HSE12s run on delafossite InAgO2 (space group R-3m), +3.38% shear strain between [1-100] and [11-20] finished: calculated direct band gap = 2.782 eV [experiment: unstrained InAgO2 (3-layer polytype, R-3m): smallest direct gap = 3.0 eV (powder, diffuse reflectance)]
GGA-PBEsol run on Ga4Al4P5As3 (space group Pmm2, orthorhombic) finished: calculated direct band gap = 1.321 eV
DD-RSH-CAM run on Cs2TaOI5 (space group I4mm, tetragonal) finished: calculated direct band gap = 3.051 eV
GGA-PBEsol run on Cu4Cd2HfSnS8 (space group Amm2, orthorhombic), +1.6% [100] uniaxial strain finished: calculated direct band gap = 0.334 eV
MN12-SX run on RaPtCl6 (space group R-3m, rhombohedral) finished: calculated direct band gap = 3.300 eV, median optical transition energy = 9.425 eV
GGA-PBEsol run on Hf2ZrSiO8 (space group Cmm2, orthorhombic), using the Hf2TiSiO8 cell parameters finished: calculated direct band gap = 2.675 eV
r²SCAN run on KBa2O6Cl (space group R-3m, rhombohedral) finished: calculated direct band gap = 2.236 eV
LC-ωPBE run on Cu2SiSe3 (space group Cc, monoclinic), under biaxial strain of +1.5% in the (100) plane finished: calculated direct band gap = 6.037 eV, median optical transition energy = 10.47 eV
HSE run on double perovskite Cs2AgAsCl6 (space group Fm-3m, cubic) finished: calculated direct band gap = 3.212 eV
M11 run on K2HfBr5I (space group I4mm, tetragonal), using the Tl2HfBr5I cell parameters finished: calculated direct band gap = 8.723 eV, median optical transition energy = 14.17 eV
HSE06@PBE run on MgHg2Zn3Te6 (space group Cm, monoclinic) finished: calculated direct band gap = 1.234 eV
GW (G₀W₀@HSE06) run on NaNbWO6 (space group P-421m) finished: calculated direct band gap = 4.349 eV